We ran DFT (PBEsol) on ruthenium tungsten oxide (RuWO5) (Amm2) ((100) biaxial strain, ε = -1.5%) and found that its DOS at the Fermi level is 0.257 states/eV per atom and its average in-plane normal stress (+ tensile, − compressive) is -8.873 GPa.
We ran DFT (r2SCAN) on molybdenum hafnium sulfide (MoHfS4) (Cmmm) and found that its density is 5.401 g/cc, its mean nearest-neighbour distance is 2.429 Å, its cell parameter a is 8.420 Å, its b lattice parameter is 8.489 Å, its length of lattice vector c is 3.464 Å and its average Hf-site bond length (6 nearest neighbors) is 2.504 Å.
When In4AlP5 (Cm) (-2.25% uniaxial strain along [010], other dimensions held) is calculated with PBEsol+D3(BJ), the me* is 0.10 mₑ.
When Rb2TeCl3I3 (R3m) is calculated with DFT (LDA), the computed minimum vertical band gap is 1.884 eV.
We ran hybrid DFT (HSE06) on a two-dimensional structure of hafnium sulfide (HfS2) and found that its ionisation energy is 6.88 eV.
We ran MACE-MPA-0 (machine-learned potential) on Sc2GeSiO7 (Cm) and found that its atomic volume is 12.3 Å³ per atom.
We ran r2SCAN+rVV10 on ZrPt3S4Se4 (P2/m) (remark: doubtful: it includes the strain energy of another functional's geometry) and found that its formation enthalpy is -0.68 eV atom⁻¹.
When the Ir-Al compound IrAl5 (R-3c) ((0001) biaxial strain, ε = -1.6%) is calculated with RPBE, the computed band-gap energy is 0.00 eV.
We ran HSE06@PBE on Li2PbGeTe4 (I-4) and found that its computed minimum vertical band gap is 1.111 eV.
When cubic Cs3AlF6 (Fm-3m) (ε = +2% along [111], all other strain components zero) is calculated with MACE-MPA-0 (machine-learned potential), the ΔE vs. the undeformed cell is 1.031 meV atom⁻¹ and the uniaxial stress (tension positive) is 0.757 GPa.
We ran PET-OMAD-S (machine-learned potential) on ordered Ga0.25Al0.75N (Cm) and found that its atomic volume is 10.7 Å³ per atom.
We ran DFT (PBE) on SnSi6C7 (I-4m2) ((001) biaxial strain, ε = +1%) and found that its cell parameter a is 3.193 Å, its length of lattice vector c is 31.25 Å, its density is 3.871 g/cc, its mean nearest-neighbour distance is 1.932 Å, its shortest C–neighbor distance in the first coordination shell is 1.901 Å and its longest C bond length in the first coordination shell is 2.136 Å.
When ordered Hf0.5Ti0.5O2 (Pnc2) (under biaxial strain of +2.4% in the (001) plane, other dimensions fixed) is calculated with DFT (PBEsol), the hole effective mass mh* harmonically averaged over directions is 1.411 mₑ, the ΔE vs. the undeformed cell is 19.22 meV atom⁻¹ and the average in-plane normal stress (+ tensile, − compressive) is 10.95 GPa.
In experiments on Cs2AgYCl6 (Fm-3m), a = 10.698 Å (cubic elpasolite (K2NaAlF6 type)). We ran DFT (PBEsol) on cesium silver yttrium chloride (Cs2AgYCl6) (Fm-3m) and found that its density is 3.798 g/cc, its mean nearest-neighbour distance is 2.840 Å, its cell parameter a is 10.57 Å and its average Ag-site bond length (6 nearest neighbors) is 2.679 Å.
When unstrained CsF (Fm-3m) is measured, the volume is 27.11 Å³/atom (diffraction). When rock salt CsF ((001) biaxial strain, ε = +4.5%) is calculated with PET-MAD-S 1.6 (machine-learned potential), the atomic volume is 29.2 Å³ per atom.
We ran DFT (PBEsol) on strontium cerium tungsten sulfide (Sr2CeWS6) (P4/mmm) (remark: doubtful) and found that its density of states within about 0.2 eV of the Fermi energy is 0.471 states/eV per atom and its largest single-site spin moment (m_max) is 0.304 Bohr magnetons.